Q: What does HLE17 give for Nb2Re2S7Te (space group Pm) (+1% uniaxial strain along [010]) (remark: doubtful: the gap is so narrow that the bands may be inverted)?
A: The orientationally averaged effective hole mass (harmonic average) is 1.633 m₀.

Q: What does PBE0 give for ordered In<sub>0.5</sub>Ga<sub>0.5</sub>N (space group Pmc2<sub>1</sub>)?
A: The theoretical energy band gap is 2.14 eV.
Experiment gives In0.5Ga0.5N (alloy, wurtzite, P63mc) a band gap of 1.75 eV (film, 295 K, optical absorption).

Task: estimate the r2SCAN meta-GGA result for an ultrathin sheet of SnS<sub>2</sub> (+1.2% equibiaxial in-plane strain) (remark: without LO-TO splitting).
Answer: top zone-centre optical mode 353 cm⁻¹

Task: estimate the GGA-PBEsol result for Hf<sub>2</sub>WVC<sub>4</sub> (space group R-3m).
Answer: density of electronic states g(E) within roughly 0.2 eV on either side of the Fermi level 0.361 states/eV per atom

Task: estimate the MACE-MPA-0 (machine-learned potential) result for Ca<sub>2</sub>LiGe<sub>3</sub>Al<sub>4</sub> (space group P-4m2).
Answer: VRH shear modulus G 12.48 GPa, polycrystalline Young's modulus (Hill) 34.46 GPa, C<sub>11</sub> 71.80 GPa, C<sub>12</sub> 36.27 GPa, C<sub>13</sub> 34.59 GPa and C<sub>33</sub> 77.25 GPa

Task: estimate the r2SCAN+D3(BJ) result for C<sub>8</sub>H<sub>12</sub>N<sub>4</sub> (space group P-1) (ε_[001] = -1.2%, uniaxial) (remark: doubtful).
Answer: orientationally averaged effective hole mass (harmonic average) 7.794 m₀

Task: estimate the GGA-PBEsol result for Ni<sub>6</sub>CrW (space group Pmm2) (ε_[010] = +2%, uniaxial).
Answer: atomic volume 11.1 Å³/atom

Q: What does SevenNet-0 (machine-learned potential) give for Al<sub>4</sub>ZnP<sub>4</sub>S (space group R3m)?
A: The atomic volume is 20.6 Å³/atom.

Q: What does GGA-PBEsol give for Ni<sub>2</sub>PtFe<sub>5</sub> (space group I4/mmm)?
A: The theoretical energy band gap is 0.00 eV.

Task: estimate the PBEsol+D3(BJ) result for InCd<sub>3</sub> (space group Pm-3m) (+0.8% (001) biaxial strain).
Answer: density of electronic states g(E) within roughly 0.2 eV on either side of the Fermi level 0.354 states/eV per atom and average electron speed at the Fermi level 13.91 10⁵ m/s

Task: estimate the SG4 result for Bi<sub>2</sub>TeO<sub>6</sub> (space group Cmce) (under 9 GPa pressure).
Answer: orientationally averaged effective hole mass (harmonic average) 4.283 m₀ and median energy of optical transitions 6.822 eV

Q: What does AM05 give for TiZn<sub>2</sub>Ag<sub>4</sub>GeTe<sub>8</sub> (space group C2) (remark: doubtful: it includes the strain energy of another functional's geometry)?
A: The E<sub>form</sub> is -0.11 eV per atom.

Task: estimate the B3LYP result for SnF<sub>4</sub> (space group C2/c).
Answer: theoretical energy band gap 5.07 eV

Task: estimate the PBEsol+SOC result for Co<sub>6</sub>W (space group I4/mmm) (remark: doubtful).
Answer: density of electronic states g(E) within roughly 0.2 eV on either side of the Fermi level 1.185 states/eV per atom

Task: estimate the mBEEF result for GeBi<sub>2</sub>Se<sub>2</sub>Te<sub>2</sub> (space group R-3m) (remark: doubtful: the average over energy may be far from the value at the Fermi level itself, and can even change the other way).
Answer: density of electronic states g(E) within roughly 0.2 eV on either side of the Fermi level 0.397 states/eV per atom

Task: estimate the GGA-PBEsol result for Al<sub>4</sub>CuSb<sub>4</sub>Te (space group Cm).
Answer: mass per unit volume 4.622 g/cm^3, average nearest-neighbor distance ⟨d<sub>NN</sub>⟩ 2.627 Å, lattice parameter a 7.512 Å, b-axis lattice constant 4.337 Å, lattice parameter c 17.52 Å and β (conventional cell) 98.34 °